r2SCAN run on Hf4Mo3 (C2/m) finished: theoretical density = 12.65 g cm⁻³, nearest-neighbor distance averaged over all atoms = 2.782 Å, lattice parameter a = 10.12 Å, b-axis length = 4.714 Å, c = 5.558 Å, angle between the a and c axes of the conventional cell = 96.85 degrees
PBEsol run on CuCo3 (P-6m2) finished: calculated band gap E_g = 0.00 eV
HSE06 run on Sc3Ag3VSe8 (R-3m) finished: electronic density of states near the Fermi level (within about 0.4 eV) = 0.335 states/eV per atom, spin polarization near E_F = 18.22 %, largest atomic spin magnetic moment = 1.914 μB
r2SCAN run on YInGaN3 (Imm2) finished: mean atomic volume = 12.4 Å³ per atom
PBEsol run on Au2MnF6 (C2/m) finished: mean Au-site bond distance (CN = 6) = 2.585 Å
PET-MAD-S 1.6 (machine-learned potential) run on HfAgZn6 (P4/mmm) finished: elastic stiffness c44 = 53.77 GPa, Poisson's ratio ν_H in the Hill approximation = 0.325, polycrystalline longitudinal sound velocity = 3.997 km s⁻¹, transverse elastic wave velocity in the polycrystal = 2.037 km s⁻¹, Debye characteristic temperature from elastic data = 273.1 K
HSE06 run on InAl7As7P (Cm), -1.5% biaxial strain in the (100) plane finished: calculated band gap E_g = 1.86 eV
HSE06 run on YNi2In (P63/mmc) (remark: doubtful: it includes the strain energy of another functional's geometry) finished: enthalpy of formation = -0.46 eV per atom
LDA run on CO2 (carbon dioxide) (Cmce), at 0.5 GPa finished: mean atomic volume = 11.8 Å³ per atom; vs experiment: CO2 (Pa-3) at ambient pressure: volume 14.82 Å³/atom (150 K, diffraction)
MACE-MPA-0 (machine-learned potential) run on Ru3Ir2Ni2 (R-3m), +2% biaxial strain in the (10-10) plane finished: mean atomic volume = 13.8 Å³ per atom
r2SCAN run on Ta3Nb2W3 (Immm) finished: enthalpy of formation = -0.07 eV per atom
r2SCAN+D3(BJ) run on Pd3TeSe5 (R3) finished: mean atomic volume = 20.5 Å³ per atom
LDA run on CsTlAg2Br4 (I222) (remark: doubtful: it includes the strain energy of another functional's geometry) finished: enthalpy of formation = -0.94 eV per atom
MGGAC run on V3Cr3Sb2 (R32), on the lattice of V3Mo3Sb2 (remark: doubtful) finished: magnetic moment per atom = 0.39 μB per atom
OFR2 run on VNbWRu3 (P4mm), -1.6% biaxial strain in the (001) plane finished: electronic density of states near the Fermi level (within about 0.2 eV) = 0.939 states/eV per atom
PBEsol run on Pd6AuCu (P4/mmm), +1.2% uniaxial strain along [001] finished: calculated band gap E_g = 0.00 eV